Compound & Symmetry & Case & expt. & Method & Remark & Result \\
\hline
Br$_{4}$InK$_{3}$ & I4/mmm & - & - & BEEF-vdW & - & reciprocal of the direction-averaged inverse hole effective mass 0.477 m₀ \\
Pb$_{2}$S$_{3}$Se$_{3}$Sn$_{4}$ & P$\bar{3}$m1 & - & - & r2SCAN+rVV10 & - & formation enthalpy -0.5 eV atom⁻¹ \\
W5MoN6 & P3m1 & Ta substituting for W (site 5 of 5), 1 in 20 & - & LDA & doubtful: it includes the strain energy of another functional's geometry & substitutional energy -1.0 eV \\
wolframite-type GaO$_{4}$Ta & - & - & band gap 4.61 eV (powder, diffuse reflectance) & MN15-L & - & theoretical widest gap in the density of states around E$_{F}$ 4.516 eV; theoretical highest occupied to lowest unoccupied eigenvalue gap 4.516 eV \\